Simulation summary

[revPBE+D3(BJ)] AlGa2InS6 (Cm, #8), nanosheet, layer count 2 (remark: doubtful): valence band maximum below the vacuum level = 6.21 eV
[PBEsol] cubic FeSbV (110) surface, thickness t = 4.0 Å (remark: doubtful): work function = 4.31 eV
[PBEsol] In3P2As (Imm2): lowest zone-center optical phonon frequency (negative if imaginary) = 55.88 cm^-1
[PBE] Ge2Sc2Se2Te3 (010) surface (Cm, #8), thickness t = 5.7 Å (remark: doubtful: it includes the strain energy of another functional's geometry): surface energy γ = 0.12 J/m²
[PBEsol] CoNi (P4/mmm, #123): lattice parameter a = 2.445 angstrom, lattice parameter c = 10.41 angstrom, crystal density = 9.411 g cm⁻³, average nearest-neighbour interatomic distance = 2.445 angstrom, smallest interatomic separation = 2.444 angstrom
[PBE] SrCu2O3 (Pmmn), (100) surface, 6.0 Å film: density of states N(E) averaged over approximately E_F ± 0.2 eV = 0.642 states/eV per atom
[r²SCAN] TaVO5 (P21/m), (010) surface, 9.3 Å film (remark: doubtful: it includes the strain energy of another functional's geometry): surface energy γ = 0.77 J/m²
[r²SCAN] CoCuNi (P3m1, #156): computed VBM–CBM gap = 0.00 eV
[PBEsol+D3(BJ)] chalcopyrite cadmium tin arsenide (110) surface (I-42d, #122), thickness t = 4.3 Å (remark: doubtful: it includes the strain energy of another functional's geometry): surface energy γ = 0.68 J/m²
[LDA] Ba2ScSe5Y (Cmc2_1, #36) (remark: doubtful: it includes the strain energy of another functional's geometry): formation enthalpy = -1.93 eV per atom
[vdW-DF] AlGaO3 (11-20) surface (R3c, #161), thickness t = 4.9 Å (remark: doubtful: it includes the strain energy of another functional's geometry): surface energy γ = 1.65 J/m²
[PBEsol] Cs4P3Sb3 (Cm, #8) (remark: doubtful: it includes the strain energy of another functional's geometry): formation enthalpy = -0.38 eV per atom
[HSE06@PBE] GeSi4 (R3m, #160), neutral point defect Si_Ge (site 2 of 2), periodic cell with 40 atoms: computed widest DOS gap near the Fermi level E_F = 1.117 eV, computed occupied-unoccupied gap = 1.117 eV [lab value: Si0.8Ge0.2 (alloy, amorphous): optical gap 1.62 eV (film, hydrogenated (a-Si1-xGex:H), glow discharge)]
[PBEsol] monoclinic cobalt monogermanide (C2/m, #12): density of states N(E) averaged over approximately E_F ± 0.2 eV = 0.564 states/eV per atom
[PBEsol] CoCu2, slab cut parallel to the (001) plane, ~11 Å thick, outermost Cu replaced by Ag: work function = 4.89 eV
[r²SCAN] InMnO3 (P6_3/mmc, #194), neutral point defect V_O (3-fold site), periodic cell with 30 atoms (remark: not the ground state): density of states N(E) averaged over approximately E_F ± 0.4 eV = 0.123 states/eV per atom, spin polarisation near the Fermi level = 77.57 %, total magnetization of the cell = 24 Bohr magnetons, max. atomic spin moment m_s = 3.788 Bohr magnetons
[LAK] AlIn5N2Sb4 (Pm, #6), point defect Ge_In (site 3 of 5), 20% Ge substitution: density of states N(E) averaged over approximately E_F ± 0.4 eV = 0.222 states/eV per atom
[PBEsol] α-germanium telluride: lattice parameter a = 4.163 angstrom, lattice parameter c = 10.41 angstrom, crystal density = 6.382 g cm⁻³, average nearest-neighbour interatomic distance = 2.839 angstrom, average distance from Ge to its 6 nearest neighbors = 2.970 angstrom [lab value: a = 4.162, c = 10.672 Å (polycrystal, 295 K, XRD), density 6.14 g/cm³]
[PBEsol] Ga4InSb5 (11-20) surface (R3m, #160), thickness t = 4.5 Å: computed VBM–CBM gap = 1.06 eV
[r²SCAN] PtCuAl4 (I422), neutral Cu-on-Al antisite, 24-atom cell, from the pure elements (remark: doubtful: it includes the strain energy of another functional's geometry): formation energy E_f = 0.75 eV
[PBE+D3(BJ)] As3I3Te2W4 (Pm, #6), nanosheet, 1 layer thick (remark: doubtful): work function = 4.51 eV
[LDA] BAs (P63/mmc), sheet, 5 layers (remark: doubtful: differences from other cells or methods may come from unequal k-meshes, smearings or other settings): cleaving energy = 0.11 J/m²
[PET-OMAD-S (machine-learned potential)] α-boron (0001) surface, thickness t = 8.3 Å: surface energy γ = 3.45 J/m²
[PBE] AgCsF3 perovskite, point defect Cl_F (6-fold site), 16.7% Cl substitution: density of states N(E) averaged over approximately E_F ± 0.4 eV = 0.171 states/eV per atom